Simulation summary

Calculations on monoclinic AlCl₆Sc (C2) with rVV10 yield an atomic volume of 24 A^3/atom.
Calculations on trigonal Al₂C₂HfV₃ (P3m1) with HSE06 yield an electronic density of states near the Fermi level (within about 0.2 eV) of 0.379 states/eV per atom.
With GGA-PBEsol, we obtain for Cs2TeO4 (I-42m) a frequency of the lowest Γ-point optical mode (negative values denote imaginary frequencies) of 34.35 cm^-1, a mean clamped-ion dielectric constant of 2.196, a zero-frequency electronic refractive index (directional average) of 1.482 and a refractive index difference ne − no of -0.011.
Calculations on monoclinic bismuth tellurobromide (BiTeBr) (P2₁/m) with DD-RSH-CAM yield a theoretical electronic band gap of 1.9 eV. Experimentally, BiTeBr (P3m1) has a band gap of 0.54 eV.
With GGA-PBEsol, we obtain for monoclinic MoNi₂W (Pm) (remark: without LO-TO splitting) a highest optical phonon frequency at Γ of 285 cm^-1.
Calculations on cubic cesium platinide (Cs₂Pt) (Fm-3m) with LDA yield a formation energy of 0.0 eV/atom.
Calculations on tetragonal Al₄N₅Sc (I-4m2) (uniaxial [100] strain of -2.25%, laterally clamped) with r²SCAN yield an average distance from each atom to its closest neighbor of 1.902 Å, a shortest bond length from Sc to its first coordination sphere of 2.053 Å and a first-shell Sc bond distance (max.) of 2.058 Å.
Calculations on trigonal P₄VZr₃ (P3m1) with r²SCAN yield an electronic density of states near the Fermi level (within about 0.2 eV) of 0.552 states/eV per atom, a Hill shear modulus of 89.20 GPa, a Hill-averaged Young's modulus of 222.2 GPa, a C11 of 229.2 GPa, a C12 of 95.15 GPa and a C13 of 98.85 GPa.
Calculations on orthorhombic Al₄N₃P (Pmm2) with r²SCAN (remark: without LO-TO splitting) yield a highest optical phonon frequency at Γ of 697 cm^-1.
With WC, we obtain for Mg3HgTe4 (P-43m) a theoretical electronic band gap of 1.1 eV.
Calculations on orthorhombic AlCo₄Ga₃Y₂ (Amm2) with r²SCAN yield a frequency of the lowest Γ-point optical mode (negative values denote imaginary frequencies) of 60.26 cm^-1.
With HSE06, we obtain for black orthorhombic cesium lead iodide ([100] axis strained uniaxially by -2.4%) an atomic volume of 47 A^3/atom. In the lab, unstrained CsPbI3 (Pnma) shows a volume of 47.46 Å³/atom (295 K, diffraction).